Calculated properties

Crystal; Space group; System; Theory; Remark; Result; observed
WMoSe4; P-6m2; +4.5% biaxial strain in the (0001) plane, other dimensions held; PET-OMat-S+D3(BJ) (machine-learned potential); -; minimum optical phonon frequency ω_min at the Γ point (imaginary modes negative) 18.01 cm⁻¹; -
TaNbC2; P4/mmm; +1.5% biaxial strain in the (110) plane; DFT (LDA); -; volume per atom 11.2 Å^3/atom; -
alpha-Sn; -; -; rSCAN; -; "density of electronic states g(E) within roughly 0.2 eV on either side of the Fermi level 0.033 states/eV per atom; modulus of rigidity (Hill average) 24.94 GPa; isotropic Young's modulus in the Voigt–Reuss–Hill (VRH) scheme 62.57 GPa; elastic modulus C11 66.24 GPa; elastic modulus C12 30.64 GPa; elastic modulus C44 31.26 GPa"; "C11 69 GPa (inelastic neutron scattering), C12 29.3 GPa (gray tin, 300 K), C44 36.2 GPa (inelastic neutron scattering); Sn (I41/amd): Young's modulus 49.9 GPa (cast); Sn (β, I41/amd): shear modulus 18.4 GPa (293 K)"
tetragonal gamma-AlLiO2; -; +1% biaxial strain in the (001) plane, other dimensions held; DFT-PBE; -; average electron effective mass 0.47 m0; -
cubic ZrBaO3; Pm-3m, cubic; started as Pm-3m; HSE06@PBE; -; calculated lowest direct bandgap 5.296 eV; smallest direct gap 4.86 eV (cubic perovskite, UV-visible transmittance)
ordered Hf0.25Ti0.75O2; Pm, monoclinic; +1% biaxial strain in the (001) plane; GFN1-xTB (tight binding); doubtful: it relaxed to a cell whose proportions differ from the given one's by over 8%; "orientationally averaged effective hole mass (harmonic average) 1.569 m0; ΔE vs. the undeformed cell 0.495 meV atom⁻¹; mean in-plane stress σ∥ (positive = tensile) 0.512 GPa"; -
beta1-AlCu3; -; -; DFT-PBE; -; volume per atom 12.7 Å^3/atom; -
GeSb2Te4; R-3m, rhombohedral; -; DFT (LDA); doubtful: it includes the strain energy of another functional's geometry; ΔEf 0.00 eV atom⁻¹; formation enthalpy -79.14 kJ/mol (layered tetradymite-like, 298 K, silver-saturated, extrapolated from 455-505 K, EMF of galvanic cells)
Nb2LaCsO7; P4/mmm, tetragonal; -1% uniaxial strain along [100]; RPBE; -; average electron effective mass 0.51 m0; -
Co2B; I4/mcm, tetragonal; +3% biaxial strain in the (001) plane; DFT (LDA); -; "density of electronic states g(E) within roughly 0.2 eV on either side of the Fermi level 1.340 states/eV per atom; DOS spin polarization near EF -51.99 %; largest atomic spin magnetic moment 0.910 μ_B"; unstrained Co2B (I4/mcm): ordered moment 0.764 μB (for Co, saturation magnetization)
ZrSi2O6; C222, orthorhombic; -; DFT (LDA); -; calculated band gap Eg 4.82 eV; -
CaSrTi2O6; Amm2; -; DFT-PBEsol; -; "ρ_calc 4.541 g/cc; nearest-neighbor distance averaged over all atoms 2.012 Å; lattice constant a 7.716 Å; cell parameter along the b axis 5.479 Å; c lattice constant 5.526 Å; average of the 12 shortest interatomic distances from the Ca site 2.739 Å"; -